crystal, space group, system, method, remark, result, experiment
antifluorite Mg2Ge, -, at 600 kelvin, r2SCAN, -, lattice thermal conductivity 4.9 W/m·K; lattice thermal conductivity κ_pure of isotopically pure material 5.0 W/m·K; lattice thermal conductivity κL for 100 nm grains 3.9 W/m·K; lattice thermal diffusivity 2.6 mm²/s; CV/V 1.89 MJ/(m³ K); heat-capacity-weighted anharmonic linewidth-to-frequency ratio in percent 2.6, -
C12H2AgBr2N4, P-1, holes, r2SCAN+SOC, "The undoped crystal's own electrons and holes change the coefficient by 10 μV/K or more up to 10¹⁸ per cm³ at 300 K, up to 10²⁰ at 600 K and up to 10²⁰ at 900 K, and the second set's often at heavier doping and lower temperature too. Those values hang on the gap, and on giving electrons and holes the same relaxation time. r2SCAN usually makes a gap too narrow. HSE06 gives these bands a gap of 0.55 eV", Seebeck coefficient α for a doping density of 1e+18/cm³ at 600 K 66 μV K⁻¹; Seebeck coefficient α for a doping density of 1e+19/cm³ at 600 K 129 μV K⁻¹; Seebeck coefficient α for a doping density of 1e+20/cm³ at 600 K 267 μV K⁻¹; Seebeck coefficient α for a doping density of 1e+21/cm³ at 600 K 88 μV K⁻¹, -
Bi12SiO20, I23, -, r2SCAN, without LO-TO splitting, maximum zone-center phonon frequency (no LO-TO splitting) 835 cm⁻¹, "highest zone-centre phonon 827 cm⁻¹ (single crystal, low-temperature Raman scattering)"
Zn2GaCr3Te8, R-3m, -, r2SCAN+rVV10, -, "u_rms,∥c(Te, 298 K) 0.093 Å; u_rms,⊥c(Te, 298 K) 0.092 Å", -
BaFe2(PO4)2, P1, at 300 kelvin, r2SCAN+U, -, ω at 50% κph accumulation 61 cm⁻¹; ω at 90% κph accumulation 253 cm⁻¹, -
Cu4MnSi2S7, C2, -, r2SCAN, -, specific heat capacity at constant volume cV (T = 298 K) 0.518 J g⁻¹ K⁻¹, -
trirutile CoTa2O6, -, -, r2SCAN+U, -, rms atomic displacement of cobalt per Cartesian direction at 0 K 0.041 Å; rms atomic displacement of tantalum per Cartesian direction at 0 K 0.030 Å; rms atomic displacement of oxygen per Cartesian direction at 0 K 0.054 Å, -
K2NbF7, P2_1/c, -, r2SCAN, -, F_vib including zero-point energy at 50 K 49 meV per atom; F_vib including zero-point energy at 100 K 46 meV per atom; F_vib including zero-point energy at 200 K 30 meV per atom; F_vib including zero-point energy at 298 K 6 meV per atom; F_vib including zero-point energy at 600 K -107 meV per atom; F_vib including zero-point energy at 1000 K -315 meV per atom, -
Am4OBr6, P6_3mc, at 300 kelvin, r2SCAN+rVV10, -, κL along a in a single 100 nm grain 0.43 W/m·K; intragranular κ_lat along the b axis (grain size 100 nm) 0.43 W/m·K; lattice contribution to the thermal conductivity along c within one grain of size 100 nm 0.37 W/m·K, -
CaMn3V4O12, C2/m, V 2p3/2 XPS peak, r2SCAN+U, "The crystal has few states at the Fermi level, so the lifted electron may raise that level in the supercell, and the energy with it. In r2SCAN such crystals' lines lay up to 0.8 eV above those with the electron taken out", core-level binding energy referenced to the Fermi level 514.72 eV, -
K4BaSi3O9, Ama2, -, r2SCAN, -, average K vibrational frequency ωav 129 cm⁻¹; average Ba vibrational frequency ωav 102 cm⁻¹; average Si vibrational frequency ωav 584 cm⁻¹; average O vibrational frequency ωav 446 cm⁻¹, -
K4PbO4, P-1, -, r2SCAN, -, rms atomic displacement of potassium per Cartesian direction at 0 K 0.063 Å; rms atomic displacement of lead per Cartesian direction at 0 K 0.035 Å; rms atomic displacement of oxygen per Cartesian direction at 0 K 0.071 Å, -
Ag2SnSe2S, Cmc21, electrons, HSE06+SOC, -, Seebeck coefficient α for a doping density of 1e+18/cm³ at 300 K -224 μV K⁻¹; Seebeck coefficient α for a doping density of 1e+19/cm³ at 300 K -79 μV K⁻¹; Seebeck coefficient α for a doping density of 1e+20/cm³ at 300 K -23 μV K⁻¹, -
NaPO3NH3, P6_3, at 300 kelvin, r2SCAN, -, frequency below which phonons contribute 50% of κL in 100 nm grains 93 cm⁻¹; frequency below which phonons contribute 90% of κL in 100 nm grains 173 cm⁻¹, -
Ruddlesden-Popper Sr2ZrO4, -, valence-band holes, r2SCAN+SOC, -, Seebeck coefficient α for a doping density of 1e+18/cm³ at 900 K 815 μV K⁻¹; Seebeck coefficient α for a doping density of 1e+19/cm³ at 900 K 617 μV K⁻¹; Seebeck coefficient α for a doping density of 1e+20/cm³ at 900 K 419 μV K⁻¹; Seebeck coefficient α for a doping density of 1e+21/cm³ at 900 K 229 μV K⁻¹, -
Cd2Ge2AsP3, C2, at 300 kelvin, r2SCAN, -, median mean free path of heat carriers 310 nm; median speed of heat-carrying phonons 2.6 km s⁻¹; median lifetime of the phonons responsible for heat conduction 110 ps, -